- In3P2As (space group I-4m2, no. 119): GFN1-xTB (tight binding) cell volume per atom 27.0 Å³ per atom
- MgZnSe2 (space group R-3m), -2% uniaxial strain along [0001]: GGA-PBE cell volume per atom 19.9 Å³ per atom
- TiCrC2 (space group R-3m, no. 166): PET-OMat-S (machine-learned potential) cell volume per atom 9.3 Å³ per atom
- Tl5Te3 (space group I4/mcm, no. 140), -1% biaxial strain in the (100) plane: PET-OMat-S (machine-learned potential) cell volume per atom 33.2 Å³ per atom; vs experiment: unstrained Tl5Te3 (I4/mcm): volume = 31.37 Å³/atom (diffraction)
- antifluorite Na2Se: GGA-PBEsol cell volume per atom 25.8 Å³ per atom; vs experiment: volume = 26.31 Å³/atom (diffraction)
- GeSiN2O (space group Cm, no. 8), -1% biaxial strain in the (001) plane: GGA-PBEsol cell volume per atom 12.6 Å³ per atom
- Ti2Mo2CN (space group I-4m2, no. 119): PET-OMAD-S (machine-learned potential) cell volume per atom 12.3 Å³ per atom
- Y3Si6N11 (space group P4bm, no. 100), -1% biaxial strain in the (001) plane: GGA-PBEsol cell volume per atom 11.7 Å³ per atom